We ran WC on Ca2ZrSnO6 in Pmm2 (remark: doubtful: it includes the strain energy of another functional's geometry) and found that its E_f is -2.8 eV per atom. We ran PET-MAD-S 1.6 (machine-learned potential) on TiAs in P63/mmc (-0.5% uniaxial strain along [1-100]) and found that its cell volume per atom is 17 Å³ per atom. We ran r2SCAN meta-GGA on PtSnS₄ in P3m1 and found that its calculated min. direct gap is 1.736 eV. We ran r2SCAN meta-GGA on stannite Cu2HgGeS4 in I-42m (+0.75% biaxial strain in the (001) plane) and found that its perpendicular strain ε_⊥ along the (001) normal is -1.002 %. We ran mBJ on Ba3HfZr2O9 in P4/mmm and found that its conduction-band effective mass is 0.64 m₀. When Ti₃Se₂O₄ in C2 (under biaxial strain of +3% in the (001) plane) is calculated with DFT (PBE), the d_max from Se to its first coordination shell is 2.436 Å and the perpendicular strain ε_⊥ along the (001) normal is -3.279 %. Experiment gives unstrained ZnS (P63mc) a volume of 19.81 Å³/atom (diffraction). When 2H-ZnS (under biaxial strain of -0.8% in the (0001) plane) is calculated with WC, the cell volume per atom is 20 Å³ per atom. When Tl2CsScF6 in I4/m is calculated with DFT (PBEsol) (remark: doubtful), the directionally averaged hole effective mass (harmonic mean) is 1.421 m₀. When ZnRh₂Ge₃ in Fmm2 (lattice parameters set to Rh₂CdGe₃ values) is calculated with DFT (PBE), the electronic DOS in a window of about ±0.2 eV centered on the Fermi energy is 0.476 states/eV per atom. When Nb₃HfO₈ in Immm (pressure: 6 GPa) is calculated with r2SCAN meta-GGA, the d_max from Hf to its first coordination shell is 2.076 Å and the volumetric change is -2.264 %. When w-BN in P6₃mc (+3% (0001) biaxial strain, out-of-plane dimension fixed) is calculated with DFT-LDA, the E(ε) − E(0) is 34.06 meV per atom and the mean in-plane stress σ_∥ (positive = tensile) is 29.54 GPa. We ran DFT (PBE) on VTiGeSi₃ in C2 (uniaxial strain ε = -2.4% along [100]) and found that its d_max from Ti to its first coordination shell is 2.818 Å and its average transverse strain is 0.411 %. When RuFeTe4 in P2/m (+2% uniaxial strain along [010], other dimensions held) is calculated with MACE-MPA-0 (machine-learned potential), the E(ε) − E(0) is 5.054 meV per atom and the longitudinal stress in uniaxial tension (+) or compression (−) is 3.552 GPa. When PtSn₄Se₁₀ in P-3m1 (uniaxial strain ε = +1% along [11-20]) is calculated with r²SCAN+rVV10, the average transverse strain is -0.373 %. When AlIn₂P₂Sb in Imm2 (under biaxial strain of -2% in the (001) plane) is calculated with PBE0, the calculated band-gap energy is 1.8 eV. We ran DFT (PBEsol) on tetragonal γ-AlLiO₂ and found that its conduction-band effective mass is 0.47 m₀. We ran DFT (PBEsol) on zeta phase Zn₁₃Fe and found that its electronic DOS in a window of about ±0.4 eV centered on the Fermi energy is 0.301 states/eV per atom. We ran DFT (PBEsol) on SnSi₅C₄Ge₂ in Cm (under biaxial strain of +0.75% in the (010) plane) and found that its cell volume per atom is 14 Å³ per atom. When Mn₁₆Mg₆Ge₆Si in Fm-3m is calculated with DFT (PBE), the cell volume per atom is 15 Å³ per atom. When a 2D sheet of GeBi₂Te₄ (+0.8% in-plane uniaxial strain perpendicular to the shortest lattice vector) is calculated with GLLB-SC, the conduction-band effective mass is 0.12 m₀. When unstrained AlSb (F-43m) is measured, the smallest direct gap is 2.3 eV (300 K). We ran GW (G0W0 from LDA) on cubic AlSb (under biaxial strain of +1.5% in the (001) plane) and found that its calculated min. direct gap is 1.959 eV. We ran SevenNet-l3i5 (machine-learned potential) on cubic PbRbI₃ in Pm-3m and found that its Voigt–Reuss–Hill shear modulus is 6.42 GPa, its E_VRH is 17.52 GPa, its elastic tensor component C11 is 45.02 GPa, its elastic tensor component C12 is 9.88 GPa, its elastic tensor component C44 is 2.76 GPa and its Voigt-Reuss-Hill Poisson ratio ν_VRH is 0.365. We ran DFT (PBEsol) on AlIn₃N₃As in Pm and found that its electronic DOS in a window of about ±0.2 eV centered on the Fermi energy is 0.161 states/eV per atom. When Mg₄SrBaSb₄ in P-3m1 is calculated with HSE06@PBE, the calculated min. direct gap is 2.025 eV. We ran TPSS on SiO₂ in P6₂22 (remark: doubtful) and found that its directionally averaged hole effective mass (harmonic mean) is 2.792 m₀. When Cu2NiSb in Fm-3m is calculated with r²SCAN+rVV10, the E_f is 0.2 eV per atom. We ran r2SCAN meta-GGA on ordered Sn₀.₂₅Si₀.₂₅Ge₀.₅ in Cm (under biaxial strain of +1% in the (001) plane) and found that its E(ε) − E(0) is 2.036 meV per atom and its mean in-plane stress σ_∥ (positive = tensile) is 1.391 GPa. When ZnAgPt₆ in P4/mmm is calculated with DFT (PBEsol), the unit cell dimension a is 3.909 Å, the lattice parameter c is 7.805 Å, the density is 18.71 g/cc, the mean nearest-neighbor separation is 2.733 Å, the minimum first-shell distance around Pt is 2.723 Å and the d_max from Pt to its first coordination shell is 2.802 Å. When VNbC2 in P-6m2 (on the lattice of TaNbC2) is calculated with DFT (PBEsol), the softest optical mode frequency at q = 0 (negative if unstable) is 240.3 cm^-1. When ZnBeSe₂ in P3m1 (applied [0001]–[11-20] shear of +1.5%) is calculated with DFT (PBE), the static dielectric constant is 9. When TiHfBr₅Cl₃ in P1 is calculated with PET-OMAD-S+D3(BJ) (machine-learned potential), the cell volume per atom is 27 Å³ per atom. We ran r²SCAN+D3(BJ) on ZnSe₂ in P6₃/mmc (remark: doubtful) and found that its electronic DOS in a window of about ±0.2 eV centered on the Fermi energy is 0.721 states/eV per atom.